First-principles data

With PBEsol, we obtain for TlI (thallous iodide) (space group Fm-3m) a computed energy band gap of 1.75 eV. As measured, TlI (Cmcm) has a band gap of 2.8 eV.
Calculations on the zinc gallium aluminum oxide Zn2GaAl3O8 (space group Cm) with HSE06@PBE yield a computed energy band gap of 4.04 eV.
Calculations on Ti3Si3N8 (space group Pm) with PBE yield a computed energy band gap of 1.76 eV.
Calculations on Nb2CN (space group P3m1) (-3% [1-100] uniaxial strain, lateral dimensions fixed) with PBE yield a computed energy band gap of 0.00 eV.
With HSE06@PBE, we obtain for Be2YN2Cl (space group P-6m2) (+1.6% (0001) biaxial strain) a computed energy band gap of 2.64 eV.
With LDA, we obtain for WMoSe2Te2 (space group P-6m2) (-1.2% (0001) biaxial strain) a computed energy band gap of 0.46 eV.
Calculations on the cesium lanthanum tantalum oxide Cs2LaTa2O8 (space group P4/mmm) with PBEsol yield a computed energy band gap of 0.00 eV.
With PBE, we obtain for GaBP2 (space group P-4m2) (under 15 GPa) a computed energy band gap of 0.00 eV.
Calculations on the scandium gallium nitride ScGaN2 (space group P-4m2) (+4.5% [100] uniaxial strain) with GLLB-SC yield a computed energy band gap of 3.36 eV.
With HSE03, we obtain for a sheet of Ga2SeS a computed energy band gap of 3.00 eV.
Calculations on HfSSe (space group P3m1) with optB88-vdW yield a computed energy band gap of 0.69 eV.
Calculations on Ti2Si3C5 (space group R3m) (-1.2% (0001) biaxial strain) with rSCAN yield a computed energy band gap of 1.13 eV.
Calculations on the lead niobium zirconium oxide Pb2NbZrO6 (space group P4/mmm) with r²SCAN yield a computed energy band gap of 0.00 eV.
With PW91, we obtain for intermetallic W3Ag (space group Cmmm) (under 4.5 GPa) a computed energy band gap of 0.00 eV.
Calculations on the tungsten molybdenum oxide W2MoO9 (space group Cmmm) (-2% [010] uniaxial strain) with HSE06@PBE yield a computed energy band gap of 1.88 eV.
With r²SCAN, we obtain for a sheet of GeSe (+1.5% biaxial strain in its plane) a computed energy band gap of 1.17 eV.
With PBE+D3(BJ), we obtain for WMoS3Se (space group P3m1) (-3.6% uniaxial strain along [0001], other dimensions held) a computed energy band gap of 0.46 eV.
With LDA, we obtain for Nb4CN3 (space group Pm) (-1.5% (100) biaxial strain) a computed energy band gap of 0.00 eV.
With HSE06@PBE, we obtain for wurtzite beryllium telluride (space group P6_3mc) (-1.5% (0001) biaxial strain) (remark: doubtful: the step to a band edge, which was taken from another method's bands, may not hold here) a computed energy band gap of 2.63 eV. In the lab, unstrained BeTe (F-43m) shows a band gap of 2.8 eV (indirect).
Calculations on GaAl2As3 (space group P3m1) (on the lattice of GaAl2P3) with PBEsol yield a computed energy band gap of 1.13 eV.
Calculations on the tantalum molybdenum zinc germanide Ta3Mo3ZnGe (space group R3) with PBEsol yield a computed energy band gap of 0.00 eV.
Calculations on the gold bismuth tin oxide AuBiSn2O6 (space group Pmm2) with WC yield a computed energy band gap of 0.26 eV.
Calculations on a sheet of HfTe3 with HSE06 yield a computed energy band gap of 0.00 eV.
Calculations on WMoS2Se2 (space group P3m1) with LDA yield a computed energy band gap of 0.66 eV. Experiment gives WMoS2Se2 (alloy, P63/mmc) an optical gap of 1.74 eV (nanostructure, UV-Vis absorbance).
With PBE0@PBE, we obtain for WSSe (space group P-6m2) (+1.5% (0001) biaxial strain) a computed energy band gap of 1.60 eV. In experiments on WSSe (P3m1), the optical gap is 1.89 eV (film, 1 layer, 4 K, reflectance contrast and photoluminescence).
With PBE+D3(BJ), we obtain for TiSSe (space group R3m) a computed energy band gap of 0.00 eV.
With PBEsol, we obtain for SrTiO3 (strontium titanium oxide) (space group Imma) (-0.5% [100] uniaxial strain) a computed energy band gap of 1.96 eV. In experiments on unstrained SrTiO3 (cubic perovskite, Pm-3m), the band gap is 3.3 eV (indirect, approximate).
Calculations on fcc cobalt with LDA (VWN) yield a computed energy band gap of 0.00 eV. In experiments on Co (Fm-3m), the band gap is 0 eV (A1, metallic, no gap).
With LDA, we obtain for intermetallic PtPdAu2 (space group P2/m) (+1.5% [100] uniaxial strain) a computed energy band gap of 0.00 eV.
With PBE, we obtain for ZrGe3O8 (space group C222) a computed energy band gap of 2.45 eV.
Calculations on the cadmium mercury telluride CdHgTe2 (space group P3m1) (-0.5% [11-20] uniaxial strain) with PBE yield a computed energy band gap of 0.00 eV.
Calculations on the magnesium zinc oxide MgZnO2 (space group I4_1/amd) (+0.5% [100] uniaxial strain) with RPBE yield a computed energy band gap of 2.04 eV. When MgZnO2 (alloy, P63mc) is measured, the band gap is 4.5 eV (film).